## W₂Se₃Te (P2₁/m, No. 11), ultrathin sheet, number of layers: 1
PET-MAD-S 1.6+D3(BJ) (machine-learned potential) results
ΔEf: -0.39 eV atom⁻¹

## L21 MnRh₂Sn (110), film thickness 8.8 Å
DFT (LDA) results
WF: 4.87 eV

## KYS2 (R-3m), As substituting for S, 25% As
DFT (r2SCAN) results
remark: doubtful
net magnetic moment of the simulation cell (spin only): 0.306 Bohr magnetons
largest on-site spin moment: 0.131 Bohr magnetons

## LaAgO2 (R-3m), (11-20) surface, 7.6 Å film
DFT-PBEsol results
surface energy per unit area: 0.72 J/m²

## hafnium nickel antimonide (HfNi₂Sb) (P6₃/mmc, No. 194)
DFT (LDA) results
DOS near EF (about ±0.4 eV): 0.600 states/eV per atom

## AlB₂N₂P (100) (Imm2, No. 44), film thickness 8.0 Å
DFT (r2SCAN) results
remark: doubtful: it includes the strain energy of another functional's geometry
surface energy per unit area: 0.43 J/m²

## stishovite (silica), (110) surface plane, film thickness 15.0 Å
hybrid DFT (HSE06) results
VBM depth below vacuum: 9.21 eV
measured: SiO2 (amorphous): ionisation energy = 9.4 eV

## Ca-Mn-Zn compound CaMnZn₂ (P4/nmm, No. 129), (100) surface plane, film thickness 6.1 Å
DFT-PBEsol results
WF: 3.34 eV

## Pb₂GeSi₃C₃Sn₃ (Cm, No. 8)
MS2 results
remark: doubtful
DOS near EF (about ±0.4 eV): 0.224 states/eV per atom

## Nb4CNS2 (P-3m1), (11-20) surface, 5.0 Å film
DFT-PBE results
mean nearest-neighbor separation: 2.218 Å
slab thickness between the outermost nuclei: 3.769 Å
smallest interatomic separation: 2.039 Å

## Bi4S3Te3, As substituting for S (3-fold site) in a sheet, 1 in 6
DFT (r2SCAN) results
largest on-site spin moment: 0.240 Bohr magnetons

## Be2Zn2Se3Te (Pmm2)
PBE+D3(BJ) results
electron effective mass: 0.17 mₑ

## niobium tungsten telluride (NbW₃Te₈) (Pm, No. 6)
DFT (LDA) results
DOS near EF (about ±0.4 eV): 0.320 states/eV per atom

## 1T-HfS2 (P-3m1), Lu substituting for Hf, under +3% of biaxial strain in the (0001) plane, 1 in 9
MACE-MPA-0+D3(BJ) (machine-learned potential) results
energy of substitution: -0.36 eV

## Bi₂Sb₂Se₃Te₃ (Pm, No. 6)
PBE+D3(BJ) results
cell volume per atom: 29.8 Å³/atom

## dimolybdenum nitride (R-3m, No. 166)
MACE-MPA-0 (machine-learned potential) results
cell volume per atom: 11.9 Å³/atom
measured: Mo2N (I41/amd): volume = 11.76 Å³/atom (diffraction)

## Ti₂CN (11-20) (R-3m, No. 166), film thickness 6.1 Å
DFT-PBE results
surface energy per unit area: 3.09 J/m²

## L12 Fe₃Ni (Pm-3m, No. 221)
DFT-PBEsol results
remark: doubtful
net spin moment: 1.88 μB per atom

## BiSbTe₃ (P2/m, No. 10), ultrathin sheet, number of layers: 2
DFT (LDA) results
remark: doubtful: it includes the strain energy of another functional's geometry
cleavage energy: 0.20 J/m²

## 2H-aluminum nitride (11-20), film thickness 4.7 Å
r²SCAN+D4 results
VBM depth below vacuum: 5.52 eV
measured: AlN (P63mc): ionisation energy = 9.5 eV (air-exposed epitaxial film, unchanged after sputter and anneal, synchrotron ARUPS)

## cubic strontium titanate, Lu(Sr), dopant: Lu, 25%
DFT-PBE results
lattice parameter a: 3.919 Å
avg. dopant–NN distance (12 neighbors): 2.713 Å
change in cell volume per atom: -1.362 %

## indium aluminum telluride (InAlTe₂) (P-6m2, No. 187)
r²SCAN+D3(BJ) results
cell volume per atom: 33.6 Å³/atom

## Sb2Te2Se, sheet
DFT-PBEsol results
mean nearest-neighbor separation: 2.815 Å
thickness t measured between outermost atomic centres: 6.613 Å
lattice parameter a: 4.161 Å
lattice constant b: 9.646 Å
average nearest-neighbor distance around Se (CN = 3): 2.852 Å
average nearest-neighbor distance around Te (CN = 3): 2.970 Å

## hcp scandium (P6₃/mmc, No. 194)
SevenNet-l3i5 (machine-learned potential) results
cell volume per atom: 24.7 Å³/atom
measured: volume = 24.81 Å³/atom (diffraction)

## B1 titanium carbide
WC results
DOS near EF (about ±0.2 eV): 0.150 states/eV per atom

## scandium gallium sulfide (ScGaS₃), neutral Sc(Ga) in a sheet, relative to the pure elements, supercell of 35 atoms
DFT-PBE results
energy of formation: -2.25 eV

## Ir-Cu compound Ir₂Cu (I4/mcm, No. 140), (101) surface plane, film thickness 8.8 Å
DFT-PBE results
WF: 5.11 eV

## titanium platinum silicide (TiPt₃Si₄) (Pm, No. 6), neutral V(Pt) (site 1 of 3), cell size N_atoms = 32
DFT (r2SCAN) results
DOS near EF (about ±0.4 eV): 0.424 states/eV per atom

## HfZrZn, (110) film, about 9 Å thick, with Cd for the outermost Zn
DFT-PBE results
DOS near EF (about ±0.2 eV): 0.933 states/eV per atom

## indium gallium aluminum nitride (InGa₂Al₃N₆) (P3m1, No. 156)
DFT-PBEsol results
lattice parameter a: 3.199 Å
c: 15.64 Å

## Ca₂SbBr (11-20) (P-6m2, No. 187), film thickness 7.9 Å
SCAN results
electron affinity (EA): 2.54 eV

## Li-Ag compound LiAg₂ (P2/m, No. 10)
DFT-PBEsol results
remark: without LO-TO splitting
maximum zone-center phonon frequency (no LO-TO splitting): 349 cm-1